Computed values

AM05 run on NaCl-type sodium bromide finished: atomic volume = 27 Å³ per atom; vs experiment: volume 26.65 Å³/atom (305 K, diffraction)
BEEF-vdW run on Li3Al2 in R-3m finished: enthalpy of formation = -0.2 eV atom⁻¹
revPBE+D3 run on BaV2O6·H2O in P2_12_12_1 finished: G_iso = 16.6 GPa, isotropic modulus of elasticity E = 42.7 GPa, isotropic Poisson ratio ν = 0.289, C11 = 55.8 GPa, C12 = 30.7 GPa, C13 = 24.8 GPa
DFT-PBEsol run on AlB2-type yttrium diboride finished: enthalpy of formation = -0.6 eV atom⁻¹
revTPSS run on NaInO2 in R-3m finished: atomic volume = 13 Å³ per atom
vdW-DF-cx run on Sr2Bi2O5 in Pnma finished: enthalpy of formation = -2.1 eV atom⁻¹
revPBE run on Co2FeSi in Fm-3m finished: atomic volume = 11 Å³ per atom
HISS run on Bi3O4Cl in C2/c, on the r2SCAN structure finished: theoretical band-gap energy = 4.2 eV; vs experiment: optical gap 2.79 eV (at an unstated temperature, on a powder)
optB86b-vdW run on Ba3Ho2P4S16 in Pbcn finished: length of lattice vector a = 19.012 Å, cell length b = 10.210 Å, lattice constant c = 12.563 Å; vs experiment: a = 19.088, b = 10.248, c = 12.565 Å (293 K, diffraction, on the paper's own axes)
r²SCAN+rVV10 run on LiMgVO4 in Cmcm finished: length of lattice vector a = 5.604 Å, cell length b = 8.544 Å, lattice constant c = 6.194 Å; vs experiment: a = 5.628, b = 8.612, c = 6.238 Å (293 K, diffraction, on the paper's own axes)
revTPSS run on Rb3Ta2AsS11 in Cc finished: atomic volume = 28 Å³ per atom; vs experiment: volume 25.67 Å³/atom (100 K, diffraction)
PBE0 run on NaCl-type indium monotelluride (remark: without LO-TO splitting) finished: highest optical phonon frequency at Γ = 80 cm⁻¹
r²SCAN0 run on K2EuGeSe5 in P2_1/c, at the r2SCAN+rVV10 geometry finished: theoretical minimum direct energy gap = 2.62 eV; vs experiment: band gap 1.84 eV (monoclinic)
r²SCAN0 run on Ag2PdO2 in Immm, on the r2SCAN structure finished: theoretical band-gap energy = 2.1 eV
revTPSS run on Cs5P5Se12 in P-4 finished: length of lattice vector a = 14.192 Å, lattice constant c = 7.638 Å; vs experiment: a = 13.968, c = 7.546 Å (292 K, diffraction)
DFT-r2SCAN run on diamond cubic silicon finished: energy required to separate the solid into free neutral atoms = 4.67 eV atom⁻¹; vs experiment: cohesive energy 4.63 eV per atom (experimental)
DFT-r2SCAN run on LuAg2 in I4/mmm finished: length of lattice vector a = 3.636 Å, lattice constant c = 9.132 Å; vs experiment: a = 3.628, c = 9.113 Å (MoSi2 type)
DFT (LDA) run on ferroelectric LiNbO3 in R3c finished: static dielectric constant = 40; vs experiment: static permittivity 28 (single crystal, along polar axis)
r²SCAN+D4 run on szomolnokite (FeSO4·H2O) finished: length of lattice vector a = 6.990 Å, cell length b = 7.569 Å, lattice constant c = 7.551 Å, beta = 116.25 degrees; vs experiment: a = 7.086, b = 7.55 Å (295 K, synchrotron powder X-ray diffraction, on the paper's own axes)
BLYP run on HoRh in Pm-3m finished: length of lattice vector a = 3.461 Å; vs experiment: a = 3.377 Å (CsCl type, 298 K)
OFR2 run on cadmium tetraphosphide in P2_1/c finished: enthalpy of formation = -0.1 eV atom⁻¹
DFT (LDA) run on La4FeSb2S10 in Pbcm finished: atomic volume = 21 Å³ per atom; vs experiment: volume 22.43 Å³/atom (293 K, diffraction)
DFT (LDA) run on CsAg5Te3 in P4_2/mnm finished: enthalpy of formation = -0.3 eV atom⁻¹
HSE06+D3 run on Pb2VO2(SeO3)2Cl in P2_1 finished: theoretical minimum direct energy gap = 2.64 eV
HSEsol run on EuPd2Si2 in I4/mmm finished: Eu spin magnetic moment m_s = 6.87 μ_B
HSEsol run on monoclinic potassium hexafluoroyttrate finished: length of lattice vector a = 6.259 Å, cell length b = 6.514 Å, lattice constant c = 10.795 Å, beta = 124.24 degrees; vs experiment: a = 6.338, b = 6.543 Å (single crystal, single-crystal X-ray diffraction, on the paper's own axes)
HSEsol run on Li3NiCoMnO6 in C2 finished: theoretical minimum direct energy gap = 3.54 eV
B3LYP run on defect chalcopyrite HgIn2Te4 in I-4 finished: atomic volume = 39 Å³ per atom; vs experiment: volume 33.81 Å³/atom (diffraction)
PBE0 run on antifluorite magnesium germanide finished: Debye temp. = 463 K; vs experiment: Debye temperature 492 K (single crystal, from elastic constants)
rVV10 run on cubic perovskite barium zirconate (remark: without LO-TO splitting) finished: highest optical phonon frequency at Γ = 491 cm⁻¹; vs experiment: highest zone-centre phonon 516 cm⁻¹ (cubic perovskite, single crystal, infrared reflectivity with Kramers-Kronig analysis)
r²SCAN+D3 run on FeB-type manganese monoboride in Pnma finished: length of lattice vector a = 5.458 Å, cell length b = 2.948 Å, lattice constant c = 4.093 Å; vs experiment: a = 5.563, b = 2.977, c = 4.147 Å (300 K, diffraction, on the paper's own axes)
DFT-r2SCAN run on cubic perovskite potassium cobalt fluoride finished: enthalpy of formation = -2.6 eV atom⁻¹